Calculations on Sr2TiTaO6 (space group P4/mmm) with MACE-MPA-0 (machine-learned potential) yield a volume of 12.9 Å3/atom.

Calculations on Zr4CSb4 (space group I4/mmm) with DFT-PBEsol yield a density of states N(E) averaged over approximately EF ± 0.2 eV of 0.808 states/eV per atom.

Calculations on Pd4GeSi3 (space group P21/m) with DFT-PBE yield a formation enthalpy of -0.50 eV/atom.

With rigid-ion Morse (force field), we obtain for MgZnO2 (space group R-3m) ([1-100] axis strained uniaxially by +2%) a strain energy Es of 3.011 meV atom⁻¹ and a uniaxial stress σ (positive in tension) of 5.134 GPa.

With DFT-PBEsol, we obtain for cubic perovskite caesium calcium fluoride a volume of 18.2 Å3/atom.

With PBE+D3(BJ), we obtain for InBPSb (space group R3m) (at 1.5 GPa) a lowest q = 0 optical phonon frequency ν_opt (minus sign if imaginary) of 62.09 cm⁻¹.

With HSE06@PBE, we obtain for GaAlO3 (space group R32) (+2% biaxial strain in (0001), no Poisson relaxation) a calculated bandgap of 5.29 eV. In the lab, GaAlO3 (alloy, R-3c) shows a band gap of 6.45 eV (film, XPS energy-loss onset).

Calculations on VTiCN (space group R3m) (+2.4% uniaxial strain along [0001]) with PET-OMAD-S (machine-learned potential) yield a volume of 9.2 Å3/atom.